strontium hafnium sulfide (SrHfS3) [Pm-3m]; DFT (PBEsol) (remark: doubtful); one-third of the trace of the high-frequency dielectric tensor: 10.22; isotropically averaged refractive index n(λ → ∞): 3.196
AsOsP [Pmn21], external pressure of 8 GPa; DFT (PBE) (remark: doubtful); one-third of the trace of the high-frequency dielectric tensor: 18.72; isotropically averaged refractive index n(λ → ∞): 4.327
AgCl [F-43m]; PBE+D3(BJ) (remark: doubtful); one-third of the trace of the high-frequency dielectric tensor: 3.792 [experiment: AgCl (NaCl type, Fm-3m): electronic permittivity = 4.04]
potassium aluminum fluoride (KAlF4) [I-4m2], applied [100]–[001] shear of +1.5%; DFT (PBE); one-third of the trace of the high-frequency dielectric tensor: 1.820
ZnTe [F-43m], -1% biaxial strain in the (001) plane; DFT (PBE) (remark: doubtful); one-third of the trace of the high-frequency dielectric tensor: 9.069 [experiment: unstrained ZnTe (zincblende, F-43m): electronic permittivity = 7.3]
BeSeTeZn [Pmm2], +3.6% equibiaxial strain in (100), other strain components zero; PBE+D3(BJ) (remark: doubtful); one-third of the trace of the high-frequency dielectric tensor: 6.841
yttrium gallium nitride (Y3GaN4) [P3m1]; DFT (PBE) (remark: doubtful); one-third of the trace of the high-frequency dielectric tensor: 7.065; isotropically averaged refractive index n(λ → ∞): 2.658
chalcopyrite CuAlSe2 [I-42d], +3% biaxial strain in the (001) plane, other dimensions held; DFT (PBEsol) (remark: doubtful); one-third of the trace of the high-frequency dielectric tensor: 8.645; isotropically averaged refractive index n(λ → ∞): 2.940 [experiment: unstrained CuAlSe2 (chalcopyrite, I-42d): electronic permittivity = 6.3 (from refractive index squared), refractive index = 2.6]
wurtzite CdTe [P63mc]; PBE+D3(BJ) (remark: doubtful); one-third of the trace of the high-frequency dielectric tensor: 8.607; isotropically averaged refractive index n(λ → ∞): 2.934 [experiment: CdTe (F-43m): electronic permittivity = 7.3, refractive index = 2.84 (single crystal, infrared)]
MoSe2Te2W [P-6m2], -0.75% isotropic strain within the (0001) plane; PBEsol+D3(BJ) (remark: doubtful); one-third of the trace of the high-frequency dielectric tensor: 16.92
calcium titanium oxide (CaTiO3) [Amm2]; DFT (PBE); one-third of the trace of the high-frequency dielectric tensor: 5.644; isotropically averaged refractive index n(λ → ∞): 2.376 [experiment: CaTiO3 (Pnma): electronic permittivity = 6 (square of refractive index); CaTiO3 (perovskite, Pnma): refractive index = 2.34 (at 589 nm)]
AlAsInP [Pmm2]; DFT (PBEsol) (remark: doubtful); one-third of the trace of the high-frequency dielectric tensor: 10.65; isotropically averaged refractive index n(λ → ∞): 3.264
cadmium sulfide (CdS) [P63mc], in the unit cell of CdSe; DFT (PBE) (remark: doubtful); one-third of the trace of the high-frequency dielectric tensor: 6.696; isotropically averaged refractive index n(λ → ∞): 2.588 [experiment: unstrained CdS (P63mc): electronic permittivity = 5.23, refractive index = 2.6 (at 500 nm, 298 K)]
zinc-blende InP; DFT (PBEsol) (remark: doubtful); one-third of the trace of the high-frequency dielectric tensor: 12.41; isotropically averaged refractive index n(λ → ∞): 3.523 [experiment: electronic permittivity = 9.52 (300 K), refractive index = 3.21 (typical value)]
rock-salt CsF [Fm-3m]; DFT (PBE); one-third of the trace of the high-frequency dielectric tensor: 2.288; isotropically averaged refractive index n(λ → ∞): 1.513; signed birefringence (nε − nω): 0.000 [experiment: electronic permittivity = 2.17 (square of refractive index, labelled sodium D line), refractive index = 1.478 (cubic, at 589 nm, 298 K)]
yttrium aluminum oxide (YAlO3) [R-3c]; DFT (PBEsol); one-third of the trace of the high-frequency dielectric tensor: 4.278; isotropically averaged refractive index n(λ → ∞): 2.068; signed birefringence (nε − nω): -0.048 [experiment: YAlO3 (Pnma): refractive index = 1.95, size of the birefringence = 0.017 (single crystal, at 589 nm); YAlO3 (orthorhombic distorted perovskite (Pbnm), Pnma): electronic permittivity = 3.625 (single crystal, along b, 300 K, spectroscopic ellipsometry)]
magnesium telluride (MgTe) [Fm-3m]; DFT (PBEsol); one-third of the trace of the high-frequency dielectric tensor: 8.901; isotropically averaged refractive index n(λ → ∞): 2.983; signed birefringence (nε − nω): 0.000
defect chalcopyrite Al2HgSe4, -3% isotropic strain within the (110) plane; DFT (PBEsol) (remark: doubtful); one-third of the trace of the high-frequency dielectric tensor: 7.732; isotropically averaged refractive index n(λ → ∞): 2.781
NaH [Fm-3m]; DFT (PBE); one-third of the trace of the high-frequency dielectric tensor: 3.116; isotropically averaged refractive index n(λ → ∞): 1.765; signed birefringence (nε − nω): 0.000 [experiment: refractive index = 1.47 (at 589 nm, 298 K)]
Ga2SSe [P63mc], +1% strain applied along the [1-100] axis; PBE+D3(BJ) (remark: doubtful); one-third of the trace of the high-frequency dielectric tensor: 7.194; isotropically averaged refractive index n(λ → ∞): 2.682 [experiment: unstrained Ga2SSe (alloy, P63/mmc): electronic permittivity = 6.21 (single-oscillator fit of optical refractive index)]
scandium aluminum oxide (ScAl3O6) [P-3m1]; DFT-LDA; one-third of the trace of the high-frequency dielectric tensor: 3.730
Zn2SSe [P-4m2], +3% biaxial strain in the (100) plane; DFT (PBEsol) (remark: doubtful); one-third of the trace of the high-frequency dielectric tensor: 6.851
sodium magnesium arsenide (NaMgAs) [P4/nmm], -1.5% isotropic strain within the (001) plane; DFT (PBEsol) (remark: doubtful); one-third of the trace of the high-frequency dielectric tensor: 8.220
magnesium zinc oxide (MgZn3O4) [P3m1], -1% strain applied along the [0001] axis; DFT (PBEsol) (remark: doubtful); one-third of the trace of the high-frequency dielectric tensor: 4.426; isotropically averaged refractive index n(λ → ∞): 2.104
lithium bromide (LiBr) [Fm-3m], in the unit cell of LiCl; DFT (PBEsol); one-third of the trace of the high-frequency dielectric tensor: 3.989; isotropically averaged refractive index n(λ → ∞): 1.997; signed birefringence (nε − nω): 0.000 [experiment: unstrained LiBr (NaCl structure, Fm-3m): electronic permittivity = 3.16 (290 K); unstrained LiBr (NaCl type, Fm-3m): refractive index = 1.784 (at 589 nm, 291 K)]
sodium zinc phosphide (NaZnP) [P4/nmm], ε = +3% along [001], all other strain components zero; DFT (PBEsol) (remark: doubtful); one-third of the trace of the high-frequency dielectric tensor: 9.861
barium zirconium titanium oxide (Ba2ZrTiO6) [Fm-3m]; DFT (PBE); one-third of the trace of the high-frequency dielectric tensor: 5.638; isotropically averaged refractive index n(λ → ∞): 2.374; signed birefringence (nε − nω): 0.000
perovskite BaZrS3 [Pnma], +3% biaxial strain in the (100) plane, other dimensions held; r2SCAN meta-GGA (remark: doubtful); one-third of the trace of the high-frequency dielectric tensor: 6.347; isotropically averaged refractive index n(λ → ∞): 2.519
Ca4P2O [I4/mmm], +0.75% biaxial strain in the (110) plane; DFT-LDA (remark: doubtful); one-third of the trace of the high-frequency dielectric tensor: 8.064; isotropically averaged refractive index n(λ → ∞): 2.840
rock-salt HRb; DFT (PBEsol); one-third of the trace of the high-frequency dielectric tensor: 2.957; isotropically averaged refractive index n(λ → ∞): 1.720; signed birefringence (nε − nω): 0.000
Na2MgSe2 [Ibam], +1.2% uniaxial strain along [001]; DFT (PBEsol); one-third of the trace of the high-frequency dielectric tensor: 4.413; isotropically averaged refractive index n(λ → ∞): 2.101
AlBN2 [P3m1], ε = +2.4% along [0001], all other strain components zero; BLYP; one-third of the trace of the high-frequency dielectric tensor: 4.787; isotropically averaged refractive index n(λ → ∞): 2.188; signed birefringence (nε − nω): 0.030